First-principles data

r2SCAN gives V substituting for Hg (next to 4 Te) in Hg3STe2 (space group P3m1) (1 in 12) (remark: doubtful: the moment doesn't fit the electron count, so bands are partly filled on this k-mesh) a total spin magnetic moment of the cell of 2.778 μ_B and a highest spin moment of any atom of 2.404 μ_B.

r2SCAN predicts that a (110)-oriented RuCuAl surface (space group F$\bar{4}$3m) (4.0 Å film) has a theoretical band gap E$_g$ of 0.0 eV.

HSE03 predicts that a nanosheet of W$_2$MoS$_3$Se$_3$ has a theoretical band gap E$_g$ of 2.1 eV.

MACE-MPA-0 (machine-learned potential) predicts that a neutral O interstitial in YInN2 (space group R-3m) (28-atom cell, from the pure elements) has an E$_f$ of -0.2 eV.

B3LYP predicts that a neutral S vacancy in β-Zr$_2$N$_2$S (40-atom cell) has a theoretical widest band gap in the vicinity of the Fermi level of 1.078 eV and a theoretical HOMO-LUMO gap of 0.904 eV. When Zr2N2S (P63/mmc) is measured, the optical gap is 2.9 eV (film, nanostructure, 99 nm, ellipsometry).

SCAN predicts that InGa$_2$Al$_3$N$_6$ (space group P1) has a theoretical band gap E$_g$ of 2.5 eV.

LDA gives a Pb dopant on an Al site in Ga$_3$AlN$_4$ (space group Pm) (1 in 4) (remark: doubtful: it includes the strain energy of another functional's geometry) a substitutional energy of 6.4 eV.

PBE gives a (001)-oriented rock-salt NbC surface (13.5 Å film) an average distance from each atom to its closest neighbor of 2.184 Å, a film thickness t from the outermost nuclear positions of 11.30 Å and a closest atom–atom distance of 2.076 Å.

r2SCAN predicts that a (100)-oriented LuNi$_2$B$_2$C surface (space group I4/mmm) (5.1 Å film) has an electronic density of states near the Fermi level (within about 0.2 eV) of 0.514 states/eV per atom.

PBEsol predicts that the (0001) surface of Zr3C2 (space group R-3c) (10.7 Å film) has an E$_{surf}$ of 1.2 J m⁻².

MACE-MPA-0 (machine-learned potential) predicts that Co$_2$NiCu$_2$ (space group Immm) has a lowest optical phonon frequency at Γ (imaginary shown as negative) of 102.7 1/cm.

HSE06@PBE predicts that a (11$\bar{2}$0)-oriented SbPbAsO$_6$ surface (space group P312) (7.8 Å film) has a theoretical band gap E$_g$ of 4.2 eV.

EAM (force field) predicts that FePt$_2$Ni$_2$ (space group R$\bar{3}$m) has a lowest optical phonon frequency at Γ (imaginary shown as negative) of 56.31 1/cm.

r2SCAN gives SrTiO$_3$ (space group R3m) a mean atomic volume of 12 Å^3/atom. Experimentally, SrTiO3 (Pm-3m) has a volume of 11.85 Å³/atom (diffraction).

PBE predicts that a (11$\bar{2}$0)-oriented Mg$_4$GaBi surface (space group R$\bar{3}$m) (4.7 Å film) (remark: doubtful: it includes the strain energy of another functional's geometry) has an E$_{surf}$ of 0.6 J m⁻².

PBE gives trigonal Ti$_2$C (space group R$\bar{3}$m) an a-axis lattice constant of 3.084 Å, a cell length c of 14.46 Å, a calculated density of 4.507 g/cc, an average distance from each atom to its closest neighbor of 2.115 Å and a closest atom–atom distance of 2.115 Å.

PBEsol predicts that a neutral F vacancy in Cs$_2$LiGaF$_6$ (space group P$\bar{3}$m1) (30-atom cell) has an average outward displacement of the defect's nearest neighbors of 0.048 Å and a max. displacement of host atoms of 0.294 Å.

LDA gives Co$_2$NiSi$_6$ (space group P$\bar{3}$m1) a mean atomic volume of 12 Å^3/atom.

r2SCAN predicts that Ti substituting for Sc (site 1 of 2) in ScAlN2 (space group P-3m1) (1 in 12) has a substitutional energy of 0.2 eV.

vdW-DF gives the (010) surface of η-AuSn4 (space group Ccce) (11.8 Å film) an E$_{surf}$ of 0.4 J m⁻².

LDA predicts that the (110) surface of IrNiSi2 (space group Pmm2) (4.5 Å film) has an electronic density of states near the Fermi level (within about 0.2 eV) of 0.540 states/eV per atom.

PBE+D3(BJ) predicts that a nanosheet of W$_2$SSe$_3$ (space group P2/m) (1 layer) has a ΔH$_f$ of -0.6 eV per atom.

WC predicts that a (110)-oriented zinc-blende SiGe surface (3.9 Å film, hydrogen-capped) has an electron affinity (EA) of 2.8 eV.

PBE predicts that a (010)-oriented Li$_2$TaNbO$_6$ surface (space group Amm2) (9.8 Å film) has a valence band maximum below the vacuum level of 7.4 eV.

PBEsol+D3(BJ) gives a (101)-oriented LiMgN surface (space group P4$_2$/mmc) (11.5 Å film) a valence band maximum below the vacuum level of 3.2 eV.

PBEsol+D3 predicts that Mg substituting for Cd in chalcopyrite CdGeP2 (space group I-42d) (1 in 8) (remark: doubtful: it includes the strain energy of another functional's geometry) has a substitutional energy of -0.9 eV.

PBEsol predicts that a (11$\bar{2}$0)-oriented InGaAlAs$_3$ surface (space group P3m1) (6.2 Å film) has a valence band maximum below the vacuum level of 5.1 eV.

SevenNet-0 (machine-learned potential) gives Ga$_5$Al$_3$N$_3$SbAs$_4$ (space group P3m1) a ΔH$_f$ of -0.2 eV per atom.

PBE+D3(BJ) predicts that a sheet of HfVSe4 (space group P2/m) (1 layer) has a ΔH$_f$ of -0.8 eV per atom.

PBE gives a (100)-oriented NiCuAl surface (space group Imm2) (5.5 Å film) an E$_{surf}$ of 1.8 J m⁻².

HSEsol predicts that a nanosheet of PbSe (space group Cmcm) (2 layers) has an electron affinity (EA) of 3.3 eV. Experimentally, PbSe (Fm-3m) has an electron affinity of 4.2 eV.

PBE gives the (001) surface of rock-salt TaC (space group Fm-3m) (4.5 Å film) a work function φ of 3.2 eV. When the (001) surface of TaC (Fm-3m) is measured, the work function is 4.3 eV ((001) face, experiment quoted from Aizawa).